Computed values

ZrTa$_2$C$_2$ (zirconium tantalum carbide) (R-3m), (0001) face by r²SCAN+rVV10 => work function 5.0 eV
bcc Ba (321) surface by r²SCAN+rVV10 => work function 2.4 eV [experiment: Ba (Im-3m): work function = 2.39 eV (contact potential)]
Sc$_3$ReO (scandium rhenium oxide) (C2/m), (001) face by r2SCAN => work function 2.5 eV
intermetallic Th$_2$ScGa$_2$ (301) surface (P4/mbm) by r2SCAN => work function 3.5 eV
HoGeSi (Cmcm), (061) surface by LDA => work function 4.5 eV
Sr2Rh3Sn (R-3m), (0001) surface by r2SCAN => work function 2.5 eV
ScZr$_2$Sb (scandium zirconium antimonide) (P4$_2$/mmc), (212) face by PBEsol => work function 3.5 eV
B2 RhAl (221) surface (Pm-3m) by r2SCAN => work function 4.6 eV
hcp Y (0001) surface (P6$_3$/mmc) by r²SCAN+rVV10 => work function 3.4 eV [experiment: Y (P63/mmc): work function = 3.1 eV (photoelectric measurement)]
intermetallic Ni$_6$CuAl (111) surface (P4/mmm) by r2SCAN => work function 4.6 eV
Hf$_4$O (hafnium oxide) (P2/m), (201) face by r²SCAN+rVV10 => work function 3.9 eV
intermetallic SrGa$_2$ (10-12) surface (P6/mmm) by r2SCAN => work function 3.1 eV
intermetallic YRe$_2$ (10-10) surface (P6$_3$/mmc) by r²SCAN+rVV10 => work function 3.2 eV
Ba$_8$IrO$_2$ (barium iridium oxide) (C2/m), (22-1) face by r²SCAN+rVV10 => work function 2.3 eV
HfRh3B (Pm-3m), (221) surface by r²SCAN+rVV10 => work function 4.6 eV
CaSc4Au5 (P4/mmm), (001) surface by r2SCAN => work function 2.5 eV
intermetallic SrPdGa$_3$ (110) surface (Cmcm) by PBEsol => work function 3.9 eV
Co$_3$Al$_2$Si (cobalt aluminum silicide) (P4/mmm), (110) face by r2SCAN => work function 5.0 eV
intermetallic Fe$_3$Ni$_6$Zn (001) surface (P2$_1$/m) by r2SCAN => work function 4.2 eV
intermetallic La$_5$Pb$_3$ (0001) surface (P6$_3$/mcm) by r²SCAN+rVV10 => work function 2.8 eV
LaPd2Cu (I4/mmm), (114) surface by r2SCAN => work function 3.0 eV
intermetallic BaAu$_2$Bi$_2$ (11-1) surface (P2$_1$/m) by r²SCAN+rVV10 => work function 3.7 eV
Ti5Ir3 (P4/mmm), (110) surface by r2SCAN => work function 4.2 eV
intermetallic BaPtAuSn$_2$ (103) surface (P4/nmm) by r2SCAN => work function 3.6 eV
Sc6Mg2C (Fm-3m), (331) surface by r2SCAN => work function 3.5 eV
intermetallic Th$_5$NiBi$_3$ (10-10) surface (P6$_3$/mcm), NM calculation by r2SCAN => work function 3.6 eV
In$_2$Zr$_3$Te$_6$ (indium zirconium telluride) (C2/m), (131) face by r²SCAN+rVV10 => work function 4.1 eV
intermetallic Zr$_4$PtGa (201) surface (P4/mcc) by r2SCAN => work function 3.7 eV
Ga$_2$Sb$_2$Te$_5$ (001) surface (C2/m) by rev-vdW-DF2 => work function 5.0 eV
intermetallic LiDy$_2$Ir$_2$ (100) surface (Immm) by r2SCAN => work function 3.2 eV
HfTi3 (P63/mmc), (30-31) surface by r2SCAN => work function 3.9 eV
intermetallic Zr$_2$Ag (107) surface (I4/mmm) by r2SCAN => work function 3.7 eV